Simulation summary

Experiment gives HfIrGe (Pnma) a band gap of 0 eV (a metal, no gap).
Q: What does HSEsol give for the hafnium iridium germanide HfIrGe (Pnma)?
A: The calculated band gap is 0.00 eV.

Q: What does PET-OMat-S (machine-learned potential) give for the (10$\bar{1}$0) surface of LaScNi$_2$Ga$_2$ intermetallic (P$\bar{3}$m1) (14.7 Å slab) (remark: doubtful: the cells may differ in a second way, such as a distortion that only some of them made, so their differences needn't come from the stated change)?
A: The surface energy is 1.32 J/m².

Q: What does hybrid DFT (HSE06) give for the (111) surface of L12 Pt3In (Pm-3m) (11.5 Å film) (remark: doubtful: it includes the strain energy of another functional's geometry)?
A: The surface energy is 1.43 J/m².

Task: estimate the DFT (PBEsol) result for the (11$\bar{2}$0) surface of zirconium titanium nickel germanide ZrTiNi$_2$Ge$_2$ (R3m) (8.1 Å slab).
Answer: electron affinity 3.94 eV

Q: What does rVV10 give for Ge$_6$SnSe$_8$ (R$\bar{3}$)?
A: The volume is 26.8 Å³ per atom.

Q: What does DD-RSH-CAM give for an iodine atom occupying a tellurium lattice site (next to 6 Li and 3 Na) in sodium lithium telluride NaLiTe (P$\bar{6}$2m) (1-in-9 replacement)?
A: The calculated widest gap near the Fermi level is 2.302 eV and the largest spin moment on one atom is 0.030 μB.

Task: estimate the hybrid DFT (HSE06) result for Si substituting for In (site 1 of 3) in ScInN2 (Pm) (1 in 6).
Answer: calculated widest gap near the Fermi level 2.259 eV and calculated gap between filled and empty levels 0.000 eV

Q: What does DFT (r2SCAN) give for a manganese atom occupying a tungsten lattice site (6-fold site) in zirconium tungsten aluminum carbide Zr$_3$W$_3$Al$_2$C$_4$ (P$\bar{3}$m1) (1-in-12 replacement)?
A: The density of states within about 0.4 eV of the Fermi level is 0.346 states/eV per atom, the spin polarisation near the Fermi level is 5.53 %, the net spin moment of the cell is 2.917 μB and the largest spin moment on one atom is 2.881 μB.